Simulation summary

Crystal & Space group & Case & measured & Functional & V/N [Å³/atom] \\
\hline
GeBi$_4$STe$_6$ & P$\bar{3}$m1, #164 & - & - & rVV10 & 33 \\
Ti$_2$LaSi$_2$N & I4/mmm, #139 & - & - & HSE & 17 \\
WTa$_2$CN$_2$ & Pm, #6 & - & - & HSE & 11 \\
Al$_3$Ti$_6$C$_2$N & Cm, #8 & +2.4% (010) biaxial strain & - & HSE & 14 \\
SnGe$_5$Se$_5$Te & P3m1, #156 & under an applied pressure of 1.5 GPa & - & r²SCAN & 24 \\
PdNi$_3$V$_8$ & C2/m, #12 & - & - & SevenNet-0 (machine-learned potential) & 13 \\
Al$_3$AgY$_4$ & Pmmm, #47 & - & - & r²SCAN & 24 \\
AuPSeS & P1, #1 & - & - & PET-OMAD-S+D3(BJ) (machine-learned potential) & 21 \\
Zn2Si & Fm-3m & - & - & PET-OMat-S (machine-learned potential) & 17 \\
Ba3In2O6 & I4/mmm & +2% uniaxial strain along [110] & unstrained Ba3In2O6 (I4/mmm): volume = 17.33 Å³/atom (diffraction) & r²SCAN & 18 \\
In$_2$BaO$_4$ & Fd$\bar{3}$m, #227 & - & In2BaO4 (P21/c): volume = 14.68 Å³/atom (diffraction) & GGA-PBEsol & 16 \\
Mg2Hg4Se5S & Cm & +1.5% biaxial strain in the (100) plane & - & GGA-PBEsol & 28 \\